r²SCAN run on monoclinic Rb2LiIrI5Br (Cm, monoclinic) finished: formation energy = -1.2 eV per atom
HSE run on LaFeGe (I41md) (remark: not the ground state) finished: net magnetic moment μ = 1.0 μ_B/atom
DFT-LDA run on trigonal LaScNi2Sn2 (P-3m1, trigonal), at a pressure of 2 GPa finished: density of states within about 0.2 eV of the Fermi energy = 0.504 states/eV per atom
HSE run on tetragonal Mn8B3C (P422, tetragonal) finished: density of states within about 0.4 eV of the Fermi energy = 0.583 states/eV per atom, highest phonon frequency at q = 0 for the cell used in the calculation = 628.4 cm-1
r²SCAN+D3(BJ)-ATM run on monoclinic Na2H2ClF3 (Pm, monoclinic) finished: highest phonon frequency at q = 0 for the cell used in the calculation = 2150 cm-1, alloy formation enthalpy from the Pnnm parent compounds NaHF2 and NaHCl2 = 33.24 meV atom⁻¹
GGA-PBEsol run on hexagonal ZrCuIn (P63/mmc, hexagonal), same cell size and shape as ZrAuIn finished: bulk resistivity × MFP, c direction = 33.62 10⁻¹⁶ Ω m²
r²SCAN run on orthorhombic BaPb2F6 (Immm, orthorhombic), at a pressure of 10 GPa finished: longest Pb–X distance (X = first-shell neighbor) = 2.493 Å, relative volume variation = -10.29 %
PET-MAD-S 1.6 (machine-learned potential) run on trigonal GaInAsSb (P3m1, trigonal), +0.75% (11-20) biaxial strain (remark: without LO-TO splitting) finished: highest-frequency Γ mode without LO–TO splitting = 258 cm-1
PET-OMAD-S (machine-learned potential) run on chalcopyrite CuGaTe2 (I-42d) finished: Voigt–Reuss–Hill shear modulus = 22.42 GPa, isotropic Young's modulus in the Voigt–Reuss–Hill (VRH) scheme = 58.98 GPa, C11 = 71.36 GPa, C12 = 44.29 GPa, C13 = 43.94 GPa, C33 = 71.36 GPa; vs experimental value: Young's modulus = 60.4 GPa (chalcopyrite, ultrasound)
PET-OMAD-S (machine-learned potential) run on monoclinic WRuSiGe3 (Cm, monoclinic) finished: Voigt–Reuss–Hill shear modulus = 102.6 GPa, isotropic Young's modulus in the Voigt–Reuss–Hill (VRH) scheme = 257.7 GPa, polycrystalline Poisson's ratio ν (Hill average) = 0.255, aggregate compressional wave velocity VP = 5.522 km/s, transverse acoustic velocity vT in polycrystalline form = 3.165 km/s, elastic Debye temperature θD = 430.9 K
HSE run on trigonal LaAu2InO4 (P-3m1, trigonal) finished: lowest zone-center optical phonon frequency (negative if imaginary) = 27.84 cm-1
MACE-MPA-0 (machine-learned potential) run on orthorhombic Fe3PtNi2 (Cmmm, orthorhombic) (remark: without LO-TO splitting) finished: highest-frequency Γ mode without LO–TO splitting = 239 cm-1
HSE run on AuAlS2 (R-3m), -1% biaxial strain in the (0001) plane finished: theoretical band gap Eg = 2.4 eV
HSE run on orthorhombic CaZn4SeTe4 (Imm2, orthorhombic) finished: theoretical band gap Eg = 2.0 eV
PET-MAD-S 1.6 (machine-learned potential) run on tetragonal NbVAl2 (I4/mmm, tetragonal) finished: lowest zone-center optical phonon frequency (negative if imaginary) = 156.8 cm-1
r²SCAN run on tetragonal Y2SbO2 (I4/mmm, tetragonal) finished: density of states within about 0.2 eV of the Fermi energy = 0.127 states/eV per atom, isotropically averaged Drude plasma energy = 4.766 eV, Drude ħω_p (ab-plane component) = 5.833 eV, intraband plasma frequency ωp (E ∥ c) = 0.314 eV, directionally averaged resistivity–mean free path product = 24.97 10⁻¹⁶ Ω m², basal-plane ρλ = 16.67 10⁻¹⁶ Ω m²
GGA-PBEsol run on tetragonal HfTi3Zn2 (P4mm, tetragonal) finished: bulk elastic modulus = 121 GPa
vdW-DF2 run on InGa6P7 (Imm2) finished: cell volume per atom = 23 Å3/atom
HSE run on hexagonal CuCo5 (P-62m, hexagonal) finished: formation energy = 0.0 eV per atom
PBEsol+DMFT run on orthorhombic Ta3W4Mo (Pmm2, orthorhombic) finished: largest persistent d-electron local moment in the paramagnet = 0.041 μB, largest equal-time local magnetic moment of any d shell = 1.740 μB, quasiparticle mass enhancement factor m*/mb = 1.010
r²SCAN+rVV10 run on trigonal SrPbCd2O2S2 (P3m1, trigonal) (remark: without LO-TO splitting) finished: highest-frequency Γ mode without LO–TO splitting = 525 cm-1
AM05 run on tetragonal BeAg2TiSe4 (I-4, tetragonal) finished: cell volume per atom = 23 Å3/atom
GGA-PBEsol run on delafossite YCuO2 (R-3m, rhombohedral), +1.6% (0001) biaxial strain finished: cell length a = 3.568 Å, c lattice constant = 16.76 Å, theoretical density = 4.974 g/cm^3, ⟨dNN⟩ = 1.924 Å, shortest Cu–neighbor distance in the first coordination shell = 1.804 Å, longest Cu–X distance (X = first-shell neighbor) = 1.804 Å; vs experimental value: unstrained YCuO2 (3-layer polytype, R-3m): a = 3.53, c = 17.13 Å (powder)
BLYP+D3(BJ)+SOC run on cubic KCdIrH6 (F-43m, cubic) finished: theoretical min. direct gap = 3.132 eV
GGA-PBEsol run on cubic RbBaAs (F-43m, cubic) finished: bulk elastic modulus = 23 GPa
PET-OMAD-S (machine-learned potential) run on rhombohedral ScInAl2N4 (R-3m, rhombohedral) finished: bulk elastic modulus = 214 GPa
HSE run on cubic LiFe2Si (Fm-3m, cubic) (remark: doubtful; without LO-TO splitting) finished: highest-frequency Γ mode without LO–TO splitting = 440 cm-1
r²SCAN run on Ti2Pd2GeSi (R3m) finished: lowest zone-center optical phonon frequency (negative if imaginary) = 65.44 cm-1, one-third of the trace of the high-frequency dielectric tensor = 19.54, mean long-wavelength refractive index = 4.420
HSE run on BaRhSiGe2 (Fmm2) finished: theoretical band gap Eg = 0.0 eV
HSE06+D3 run on PbBrI (R-3m) finished: lowest zone-center optical phonon frequency (negative if imaginary) = 12.61 cm-1
r²SCAN run on Sr2Ag2AsPO8 (Amm2) (remark: without LO-TO splitting) finished: highest-frequency Γ mode without LO–TO splitting = 1018 cm-1
GGA-PBEsol run on orthorhombic Zr2Fe2Al (Immm, orthorhombic), +1.5% [100] uniaxial strain finished: lowest zone-center optical phonon frequency (negative if imaginary) = 138.8 cm-1